Calculations on NbNi$_{6}$Sn (space group P4/mmm, No. 123) with BEEF-vdW yield a volume of 12.9 Å³/atom.

With MS-PBEl, we obtain for TaTiSi$_{2}$As$_{2}$ (space group P4mm, No. 99) a volume of 15.8 Å³/atom.

Calculations on TaPd$_{2}$ (space group Cmcm, No. 63) (under biaxial strain of -0.8% in the (001) plane) with r2SCAN yield a volume of 15.6 Å³/atom. In experiments on unstrained TaPd2 (Immm), the volume is 15.36 Å³/atom (diffraction).

With AM05, we obtain for D022 VAl$_{3}$ a volume of 14.4 Å³/atom.

Calculations on Ag$_{4}$Pd$_{4}$Ge (space group I4/mmm, No. 139) with PET-OMat-S (machine-learned potential) yield a volume of 16.4 Å³/atom.

With CHGNet 0.3.0 (machine-learned potential), we obtain for 2H delafossite AgAlO$_{2}$ (under biaxial strain of -1.5% in the (11$\bar{2}$0) plane) a volume of 11.2 Å³/atom. Experiment gives unstrained AgAlO2 (P63/mmc) a volume of 11.09 Å³/atom (diffraction).

Calculations on Rb$_{2}$LaScS$_{4}$ (space group P2/m, No. 10) with optB88-vdW yield a volume of 27.4 Å³/atom.

Calculations on CsVS$_{2}$ (space group C2/c, No. 15) (-1% axial strain in the [010] direction) with PBEsol yield a volume of 28.7 Å³/atom.

Calculations on scheelite LuVO$_{4}$ with LDA yield a volume of 10.9 Å³/atom. As measured, LuVO4 (I41/amd) has a volume of 12.80 Å³/atom (298 K, diffraction).

With PBE0-1/3+SOC, we obtain for Zn3Te2Cl2 (space group I213) a volume of 26.6 Å³/atom.

With PET-OMAD-S (machine-learned potential), we obtain for ZrRhNiCu (space group Pmmm, No. 47) (+3% axial strain in the [001] direction) a volume of 14.0 Å³/atom.

Calculations on Ag$_{3}$Cd (space group Pm$\bar{3}$m, No. 221) with OFR2 yield a volume of 17.5 Å³/atom.